First-principles data

Calculations on YC3N5 (space group Pbca) with r2SCAN+rVV10 yield a calculated electronic band gap of 2.42 eV.

With r²SCAN, we obtain for β-V3S an average volume per atom of 12.4 A^3/atom. Experimentally, V3S (I-42m) has a volume of 12.86 Å³/atom (diffraction).

Calculations on ZnNi2ZrO5 (space group P2_1/c) with r2SCAN+U yield a magnetization M of 0.00 μB per atom.

With r2SCAN+rVV10, we obtain for Ga3SbSe3 (space group R3m) a magnetization M of 0.00 μB per atom.

With r²SCAN, we obtain for Y2Fe3Si4 (space group Cmcm) an average volume per atom of 16.1 A^3/atom.

With r2SCAN+rVV10, we obtain for CaAlC2 (space group P2_1/m) an average volume per atom of 13.3 A^3/atom.

Calculations on CrTiF8 (space group P-1) with r2SCAN+U+rVV10 (remark: the magnetic order is undecided) yield a max. atomic moment of 1.56 μB, a μ_0M of 0.06 T and a FM stabilisation energy against the most favourable competing order of -2 meV per magnetic atom.

With r2SCAN+rVV10, we obtain for InReS3 (space group P-1) an average volume per atom of 21.5 A^3/atom.

With r2SCAN+U, we obtain for the Mg2VO3 (001) surface (space group Ibam) a VBM depth below vacuum of 2.13 eV.

With r²SCAN, we obtain for YMo2N5 (space group Pmmn) an average volume per atom of 13.6 A^3/atom.

With r2SCAN+rVV10, we obtain for (KrF2)(ClF5) (space group P2_12_12_1) a magnetization M of 0.00 μB per atom.

With r²SCAN, we obtain for α-titanium (space group P6_3/mmc) an average volume per atom of 17.3 A^3/atom. When Ti (P63/mmc) is measured, the volume is 17.66 Å³/atom (diffraction).